First-principles data

We ran PBE+D3(BJ) on Sn₃PbO₄ (I4mm) and found that its atomic volume is 18.2 A^3/atom. We ran DFT-r2SCAN on SrB₆ (Pm3̄m) and found that its atomic volume is 10.5 A^3/atom. When defect chalcopyrite ZnIn₂Te₄ is calculated with rSCAN, the atomic volume is 34.1 A^3/atom. We ran DFT (LDA) on Y₂Sc₂InN₅ (C2/m) and found that its atomic volume is 12.4 A^3/atom. When MgZn₂O₃ (P3m1) is calculated with DFT (LDA), the atomic volume is 11.4 A^3/atom. When Sc3In2N5 (C2/m) is calculated with PET-MAD-S 1.6 (machine-learned potential), the atomic volume is 11.8 A^3/atom. When In₂GaAlP₄ (Cm) is calculated with DFT-PBEsol, the atomic volume is 22.7 A^3/atom. We ran r2SCAN+D3(BJ) on WS₃ (P4/ncc) and found that its atomic volume is 23.9 A^3/atom. When Zn₈S₄Se₃Te (Pm) is calculated with DFT-PBE, the atomic volume is 22.5 A^3/atom. When CaMgGe (F4̄3m) is calculated with PET-OMat-S (machine-learned potential), the atomic volume is 26.2 A^3/atom. When LiRuIn2 (Fm-3m) is calculated with PET-MAD-S 1.6 (machine-learned potential), the atomic volume is 16.9 A^3/atom. In the lab, LiRuIn2 (Fm-3m) shows a volume of 16.69 Å³/atom (diffraction). When FeNi₄ (Immm) is calculated with DFT (LDA), the atomic volume is 10.2 A^3/atom. We ran PET-MAD-S 1.6 (machine-learned potential) on GaAl5Sb6 (Pmm2) and found that its atomic volume is 29.5 A^3/atom. We ran DFT-r2SCAN on Hf3ZrO8 (I-42m) and found that its atomic volume is 11.0 A^3/atom. When Y2Lu2S3O3 (C2) is calculated with MACE-MPA-0 (machine-learned potential), the atomic volume is 20.1 A^3/atom. We ran PET-MAD-S 1.6 (machine-learned potential) on Y₃CdAlS₇ (P6₃) and found that its atomic volume is 21.3 A^3/atom. We ran MACE-MPA-0 (machine-learned potential) on Ru2Pt5Ge2Si2 (P3m1) and found that its atomic volume is 15.7 A^3/atom. We ran SevenNet-0 (machine-learned potential) on Pb₃HgSeTe₃ (Amm2) and found that its atomic volume is 34.2 A^3/atom. We ran PBE+D3(BJ) on BiSbTeSe₂ (R3m) and found that its atomic volume is 28.9 A^3/atom. When NbAs₂ (C2/m) is calculated with DFT-PBE, the atomic volume is 18.3 A^3/atom. In the lab, NbAs2 (C2/m) shows a volume of 18.01 Å³/atom (295 K, diffraction). We ran DFT-PBEsol on In₃AlGa₂P₃As₃ (Cm) and found that its atomic volume is 24.0 A^3/atom. We ran r2SCAN+rVV10 on Bi2InSbS2Te4 (Pm) and found that its atomic volume is 30.7 A^3/atom. When Mg₂Y₄GeSb₃ (Amm2) is calculated with PET-MAD-S 1.6 (machine-learned potential), the atomic volume is 26.0 A^3/atom. When IrCoGeSi (P2₁) is calculated with DFT-PBE, the atomic volume is 13.3 A^3/atom. We ran DFT-PBEsol on Ga₂Al₂Bi₃As (Fmm2) and found that its atomic volume is 29.3 A^3/atom. When sinoite (Si₂N₂O) is calculated with DFT-PBE, the atomic volume is 12.2 A^3/atom. In experiments on Si2N2O (Cmc21), the volume is 11.82 Å³/atom (diffraction). We ran DFT-PBE on Sr2CoH6 (Fm-3m) and found that its atomic volume is 11.4 A^3/atom. When ordered Ga₀.₂Al₀.₈P (Cm) is calculated with DFT-PBE, the atomic volume is 20.9 A^3/atom. We ran PET-OMat-S (machine-learned potential) on ordered Cd₀.₂Hg₀.₈S (Imm2) and found that its atomic volume is 26.8 A^3/atom. We ran DFT-PBE on SnGe₄C (P3m1) and found that its atomic volume is 21.9 A^3/atom. We ran DFT-r2SCAN on ordered Al₀.₇₅Ga₀.₂₅P (P4̄3m) and found that its atomic volume is 20.4 A^3/atom. When Nb2W2Mo (C2/m) is calculated with DFT (LDA), the atomic volume is 15.8 A^3/atom.